{"formula": "ordered ZnS0.5Se0.5", "sg": "P-4m2", "xc": "r2SCAN", "E_form [eV/atom]": -0.9}
{"formula": "Zr3Mo3GaSn", "sg": "R3", "xc": "r2SCAN+rVV10", "remark": "doubtful: it includes the strain energy of another functional's geometry", "E_form [eV/atom]": -0.2}
{"formula": "TlInSSe", "sg": "P4/mmm", "xc": "PET-OMAD-S (machine-learned potential)", "E_form [eV/atom]": -0.3}
{"formula": "ordered Ta0.5Nb0.5P", "sg": "P-6", "xc": "PET-OMAD-S (machine-learned potential)", "E_form [eV/atom]": -0.4}
{"formula": "Mn3Zn2Tl", "sg": "P4/mmm", "xc": "PBE", "E_form [eV/atom]": 0.2}
{"formula": "ordered Sc0.5In0.5N", "sg": "P4/mmm", "xc": "PBEsol", "E_form [eV/atom]": -0.9}
{"formula": "La2Fe2AlB2", "sg": "C2/c", "xc": "PBE", "E_form [eV/atom]": -0.2}
{"formula": "LaAuSi", "sg": "I4_1md", "xc": "SevenNet-0 (machine-learned potential)", "E_form [eV/atom]": -0.8}
{"formula": "Au3Sb4Sn2", "sg": "P-3m1", "xc": "PBEsol", "E_form [eV/atom]": 0.0}
{"formula": "ZrVMn", "sg": "Imma", "xc": "PBE", "E_form [eV/atom]": -0.2}
{"formula": "RhO2", "sg": "P4_2/mnm", "xc": "PBE", "E_form [eV/atom]": -0.8, "experiment": "formation enthalpy -244.9 kJ/mol (powder, 298.15 K, solid-state EMF cell)"}
{"formula": "Cu12Sn3Sb", "sg": "Pmm2", "xc": "PBE", "E_form [eV/atom]": 0.0}
{"formula": "Pb5C3", "sg": "Pmm2", "xc": "PBEsol", "E_form [eV/atom]": 1.3}
{"formula": "HgSeWO6", "sg": "P-42_1m", "xc": "PBE", "remark": "doubtful: it includes the strain energy of another functional's geometry", "E_form [eV/atom]": -1.2}
{"formula": "TaWN2", "sg": "P3m1", "xc": "PBEsol", "remark": "doubtful: it includes the strain energy of another functional's geometry", "E_form [eV/atom]": -1.0}
{"formula": "Cs2PbSnCl6", "sg": "P4/mmm", "xc": "PBEsol", "remark": "doubtful: it includes the strain energy of another functional's geometry", "E_form [eV/atom]": -1.5}